Simulation summary

alpha-SrSi2; r2SCAN; volume: 23.3 Å^3/atom; vs measured: volume = 23.26 Å³/atom (diffraction)
trigonal Hg2ZnS2Se (space group P3m1, No. 156); PBE; volume: 25.8 Å^3/atom
tetragonal Ti3NbN4 (space group I4/mmm, No. 139); PBE; volume: 9.9 Å^3/atom
trigonal ordered Al1.5In0.5NAs (space group P3m1, No. 156); PBE; volume: 17.9 Å^3/atom
NaSbN2 (space group I-42d); LDA; volume: 14.7 Å^3/atom
cubic Y3TlZnAs4 (space group P-43m, No. 215); PBE; volume: 32.7 Å^3/atom
SnSi2Ge3N8 (space group Pm); PBEsol; volume: 12.4 Å^3/atom
A15 Nb3Ga (space group Pm-3n, No. 223); r2SCAN; volume: 17.2 Å^3/atom; vs measured: volume = 17.21 Å³/atom (diffraction)
Ta2W (space group Fmmm); PET-OMat-S (machine-learned potential); volume: 17.5 Å^3/atom
orthorhombic CsPbBr3; PET-MAD-S 1.6 (machine-learned potential); volume: 38.5 Å^3/atom; vs measured: volume = 39.66 Å³/atom (293 K, diffraction)
HfTiN2 (space group P4/mmm); LDA; volume: 10.2 Å^3/atom
orthorhombic PtNiGeSi (space group Pmn2_1, No. 31); PBEsol; volume: 14.1 Å^3/atom
orthorhombic ordered Hf0.5Zr0.5SnO4 (space group Pmm2, No. 25); PBEsol; volume: 20.5 Å^3/atom
cubic WFe2Al (space group Fm-3m, No. 225); MACE-MPA-0 (machine-learned potential) (remark: not the ground state); volume: 12.4 Å^3/atom
hexagonal Co3Si (space group P6_3/mmc, No. 194); PET-MAD-S 1.6 (machine-learned potential); volume: 10.1 Å^3/atom
tetragonal ordered GaTa0.25Nb0.75O4 (space group I-42m, No. 121); MACE-MPA-0 (machine-learned potential); volume: 12.7 Å^3/atom